DFT results

According to HSE06+D3, AlInAg2Se4 [I-4] has a volume of 25.2 Å³/atom. According to r2SCAN+U, zircon-type CrYO4 has a volume of 13.2 Å³/atom. When it is measured, the volume is 13.17 Å³/atom (diffraction). At the DFT-r2SCAN level, SrGeTeO6 [P312] shows a volume of 13.5 Å³/atom. As measured, it has a volume of 13.34 Å³/atom (diffraction). At the DFT-r2SCAN level, V3LaO9 [P21/m] shows a volume of 13.3 Å³/atom. According to r2SCAN+D4, Sc4SbTe3 [P63/mmc] has a volume of 25.4 Å³/atom. According to r2SCANh, Zr2SrBaO6 [P4/mmm] has a volume of 14.5 Å³/atom. According to r2SCAN+U, Ti4Zn3CaO12 [Im-3] has a volume of 10.3 Å³/atom. According to DFT-r2SCAN, Fe3Mn13 [Amm2] has a volume of 13.5 Å³/atom.